Formula & Space group & System & lab value & Functional & Remark & Result \\
\hline
BiSb3Se3Te3 & - & sheet, +1% uniaxial strain in its plane, at right angles to a shortest lattice vector & - & DFT (PBEsol) & doubtful & E$_{vac}$ − E$_{VBM}$ 5.53 eV \\
PdNiSi$_{2}$ & #31 & - & - & DFT (PBE) & doubtful: it includes the strain energy of another functional's geometry & formation energy from the elements -0.45 eV atom⁻¹ \\
Fe & #139 & - & Fe (Im-3m): volume 11.84 Å³/atom (diffraction) & SevenNet-l3i5 (machine-learned potential) & doubtful & atomic volume 10.7 Å^3/atom \\
Zr$_{7}$P$_{4}$O$_{8}$ & #2 & uniaxial ε_[010] = +1.5%, ε$_{⊥}$ = 0 & - & PW91 & - & calculated energy band gap 0.59 eV \\
MnFeB$_{8}$ & #10 & under +0.75% shear between [100] and [010] & - & DFT (PBE) & - & net spin moment 0.05 μ_B/atom \\
Hf$_{2}$Zr$_{5}$N$_{7}$ & #12 & (010) biaxial strain, ε = +2.4% & - & DFT (PBEsol) & - & longest center-to-vertex distance in the N coordination polyhedron 2.365 angstrom; (010) out-of-plane strain -1.658 % \\
LaAgOS & #156 & - & - & DFT (PBE) & without LO-TO splitting & ω$_{max}$(Γ) 263 cm⁻¹ \\
In$_{2}$Ga$_{3}$AlN$_{6}$ & #6 & (001) biaxial strain, ε = -1.5% & - & DFT (PBE) & - & atomic volume 12.7 Å^3/atom \\
Sc$_{4}$AlN$_{5}$ & #166 & under +5.4% shear between [11$\bar{2}$0] and [0001] & - & MACE-MPA-0 (machine-learned potential) & - & E$_{strain}$ 14.00 meV per atom; tangential stress 7.605 GPa \\
CeOS & #216 & - & - & WC & - & m$_{h}$* (harmonic average over directions) 1.249 m₀ \\
GaPN$_{2}$O & #8 & (001) biaxial strain, ε = -1.5% & - & HSE06@PBE & - & calculated lowest direct bandgap 5.972 eV \\
wurtzite ZnTe & - & - & ZnTe (P63mc): band gap 2.3 eV (nanostructure, micro-photoluminescence of single nanowires at room temperature) & PBE+D3(BJ) & - & calculated lowest direct bandgap 1.233 eV \\
In$_{4}$AlBN$_{6}$ & #156 & - & - & PET-MAD-S 1.6 (machine-learned potential) & - & atomic volume 13.1 Å^3/atom \\
Sn$_{2}$Si$_{3}$Ge$_{5}$ & #160 & uniaxially strained by -0.75% along [0001] & - & GFN1-xTB (tight binding) & - & E$_{strain}$ 0.450 meV per atom; uniaxial stress σ (positive in tension) -0.779 GPa \\
V$_{3}$Al$_{2}$N & #213 & - & - & TPSS & doubtful: it includes the strain energy of another functional's geometry & formation energy from the elements -0.65 eV atom⁻¹ \\
SiGe & #194 & - & - & DFT (PBE) & - & bulk modulus K 73 GPa \\
Pb$_{4}$S$_{3}$Se & #6 & - & - & PET-OMAD-S (machine-learned potential) & doubtful & lowest ω$_{opt}$(Γ) (< 0 if imaginary) 27.22 cm⁻¹ \\
ZrSSe & #8 & - & - & DFT (PBEsol) & - & atomic volume 23.9 Å^3/atom \\
W & #229 & - & volume 15.85 Å³/atom (diffraction) & DFT (PBE) & - & atomic volume 16.1 Å^3/atom \\
Bi2FeAlO6 & R3 & +2.25% uniaxial strain along [0001] & - & DFT (PBEsol) & not the ground state & unit-cell parameter a 5.457 angstrom; c 13.86 angstrom; density 8.317 g cm⁻³; average nearest-neighbor distance 1.992 angstrom; minimum distance from O to its nearest neighbors 1.884 angstrom; longest center-to-vertex distance in the O coordination polyhedron 1.988 angstrom \\
CrNbN$_{2}$ & #166 & under 15 GPa & - & DFT (PBEsol) & - & atomic volume 9.0 Å^3/atom \\
K$_{3}$PCl$_{6}$ & #225 & - & - & r2SCAN meta-GGA & - & calculated lowest direct bandgap 3.244 eV \\
SnZrN$_{2}$ & #46 & - & - & PET-OMAD-S (machine-learned potential) & - & shear modulus (VRH average) 25.60 GPa; E$_{VRH}$ 69.01 GPa; Poisson's ratio (Hill) 0.348; isotropic aggregate V$_{P}$ 4.342 km s⁻¹; isotropic aggregate V$_{S}$ 2.096 km s⁻¹; Debye temperature Θ$_{D}$ from the average sound velocity 273.0 K \\
LiGaSiO$_{4}$ & #12 & - & - & DFT (PBEsol) & - & lowest ω$_{opt}$(Γ) (< 0 if imaginary) 100.9 cm⁻¹; mean electronic dielectric constant ε$_{∞}$ 3.439; n$_{avg}$ (long-wavelength limit, mean over directions) 1.854 \\
HfP$_{2}$S$_{6}$ & #43 & (001) biaxial strain, ε = +0.5% & - & DFT (PBEsol) & - & m$_{h}$* (harmonic average over directions) 1.516 m₀; E$_{strain}$ -0.003 meV per atom; average in-plane stress (tensile positive) 0.080 GPa \\
Cd$_{4}$SSe$_{2}$Te & #156 & (0001) biaxial strain, ε = +1.5% & - & r2SCAN meta-GGA & - & unit-cell parameter a 4.436 angstrom; c 14.09 angstrom; density 5.307 g cm⁻³; average nearest-neighbor distance 2.653 angstrom; minimum distance from Se to its nearest neighbors 2.670 angstrom; longest center-to-vertex distance in the Se coordination polyhedron 2.686 angstrom \\
Sn3Ge2 & P4/mbm & - & - & AM05 & - & electronic DOS in a window of about ±0.2 eV centered on the Fermi energy 0.470 states/eV per atom \\
ZnSnAs$_{2}$ & #115 & - & - & DFT (PBEsol) & doubtful: it includes the strain energy of another functional's geometry & structural energy difference relative to the P3m1 form -44.17 meV per atom \\
Ta$_{2}$NbSi$_{6}$ & #21 & (001) biaxial strain, ε = +3% & - & TPSS & - & electronic DOS in a window of about ±0.2 eV centered on the Fermi energy 0.341 states/eV per atom \\
CdTa2O6 & C2/m & - & - & DFT (PBEsol) & - & m$_{h}$* (harmonic average over directions) 1.143 m₀ \\
TaMnGa$_{2}$ & #65 & - & - & AM05 & doubtful: it includes the strain energy of another functional's geometry & formation energy from the elements -0.11 eV atom⁻¹ \\
Al$_{2}$PAs & #156 & - & - & HSE03 & - & calculated energy band gap 2.02 eV \\